Within DFT-r2SCAN, Ni5Ga3 in Cmmm is found to have a density of 9.08 g/cm³, an energy above competing phases of -4 meV/atom, a cohesive energy of 4.33 eV/atom and a states at Fermi level of 0.48 per eV per atom.
Within DFT-PBEsol, YMgIr<sub>4</sub> in F-43m is found to have a logarithmic mean energy of the phonons that couple of 9.0 meV, a London penetration depth without defects of 89 nm, a coherence length without defects of 13 nm, a spread of the superconducting gap over the Fermi surface of 41 % and a product of λ and the phonons' mean square energy of 156 meV².
Cs<sub>2</sub>TiW<sub>3</sub>O<sub>12</sub> in R-3m was studied in DFT-HSE06, where its theoretical least direct gap equals 4.02 eV, its theoretical band gap with spin-orbit coupling equals 3.75 eV and its density equals 6.52 g/cm³. In the lab, CsTi0.5W1.5O6 (alloy, Fd-3m) shows a band gap of 3.5 eV (diffuse reflectance).
olivine-type Mg<sub>2</sub>SnSe<sub>4</sub> was studied in DFT-r2SCAN, where its formation energy equals -1.0 eV/atom.
ScNi<sub>2</sub>P<sub>2</sub> in I4/mmm was studied in DFT-r2SCAN, where its volume equals 13 Å³/atom.
ThP2 in Pnma was studied in r2SCAN+rVV10, where its formation energy equals -1.2 eV/atom.
Within DFT-r2SCAN, ZnGa<sub>3</sub>TiN<sub>5</sub> in C222<sub>1</sub> is found to have a density of 5.62 g/cm³, an energy above competing phases of 36 meV/atom and a cohesive energy of 4.64 eV/atom.
NaScSi2O6 in C2/c was studied in DFT-r2SCAN, where its volume equals 11 Å³/atom. Experiment gives NaScSi2O6 (C2/c) a volume of 11.38 Å³/atom (diffraction).
Within DFT-r2SCAN, Na<sub>2</sub>TaSbO<sub>6</sub> in P2<sub>1</sub>/m (remark: without LO-TO splitting) is found to have a highest zone-center phonon of 920 cm-1.
Within r2SCAN+rVV10, AgAl<sub>2</sub>SbTe<sub>2</sub> in I-4m2 is found to have a formation energy of -0.3 eV/atom.
Within DFT-PBEsol, Sr<sub>2</sub>Ge<sub>2</sub>TeO<sub>9</sub> in I222 is found to have a theoretical band gap of 1.9 eV.
Within the Bethe-Salpeter equation (on r2SCAN's bands), CeZr<sub>2</sub>O<sub>6</sub> in Immm is found to have a binding energy of the lowest singlet exciton by the Bethe-Salpeter equation of 0.553 eV, a height of the first bright exciton above the lowest singlet of 276 meV, a total oscillator strength of the first bright exciton of 0.31 per nm³ and a height of the lowest singlet exciton above the lowest triplet of 100.1 meV.